## lead scandium niobate [R-3, rhombohedral]
DFT-r2SCAN results
remark: without LO-TO splitting
highest Γ-point phonon frequency: 796 cm⁻¹

## MgNa2KH5 [Immm, orthorhombic]
DFT-r2SCAN results
static k value: 8.8

## TiSe2Br2 [C2/m, monoclinic]
rVV10 results
bulk elastic modulus: 27 GPa

## CsCl-type PdMn, -2.4% biaxial strain in the (001) plane
DFT-r2SCAN results
remark: not the ground state
density of states within about 0.2 eV of the Fermi energy: 0.367 states/eV per atom
Fermi velocity averaged over the Fermi surface: 6.388 10⁵ m/s
spin polarization near E_F: -25.09 %
largest single-site spin moment (m_max): 4.258 μ_B
mean biaxial stress (tension positive): 1.067 GPa
expt.: unstrained PdMn (P4/mmm): ordered moment 4.4 μB (for Mn, neutron diffraction)

## Zr2NS [P63/mmc, hexagonal]
MACE-MPA-0 (machine-learned potential) results
remark: without LO-TO splitting
highest Γ-point phonon frequency: 460 cm⁻¹

## V2WTaS8 [P3m1, trigonal]
rVV10 results
bulk elastic modulus: 54 GPa

## In6Ir [P4/mmm, tetragonal], +1.5% biaxial strain in the (110) plane
DFT-PBEsol results
V/N: 23.7 A^3/atom

## CuAuCa4 [I422, tetragonal]
PET-MAD-S 1.6 (machine-learned potential) results
shear modulus (VRH average): 15.87 GPa
VRH-averaged elastic modulus E: 41.17 GPa
elastic modulus C11: 60.99 GPa
elastic modulus C12: 23.32 GPa
elastic modulus C13: 20.71 GPa
elastic modulus C33: 53.78 GPa

## RbBiIn2Cl6 [R3]
SevenNet-l3i5 (machine-learned potential) results
V/N: 37.5 A^3/atom

## ScTlS2 [R-3m]
DFT-r2SCAN results
calculated energy gap: 1.08 eV
expt.: ScTlS2 (P63/mmc): band gap 1.51 eV (optical)

## CaBa2H6 [P-3m1, trigonal]
revTPSS results
ΔE_f: -0.60 eV/atom

## rock-salt BaO [Fm-3m], +1% biaxial strain in the (001) plane
DFT (LDA) results
strain energy E_s: 2.008 meV per atom
mean biaxial stress (tension positive): 1.655 GPa